Comparing methods with experiment: lattice constant c

LaRh2As2 (P4/nmm)
- calculated, GGA-PBE: 10.03 Å
- calculated, r²SCAN: 9.936 Å
- measured: 9.862 Å (tetragonal)
- measured: 9.88 Å (CaBe2Ge2-type tetragonal, 300 K, x-ray diffraction)

Cu2Cd (P63/mmc)
- calculated, GGA-PBEsol: 15.86 Å
- measured: 16.17 Å (MgNi2 type)
- measured: 16.21 Å (MgNi2 type (C36))

Nd2S2Te (P-3m1)
- calculated, GGA-PBE: 7.725 Å
- measured: 7.695 Å (diffraction)

Mg2Pt (I4/mcm)
- calculated, r²SCAN: 5.645 Å
- measured: 5.621 Å (cell quoted from ICSD entry 245120)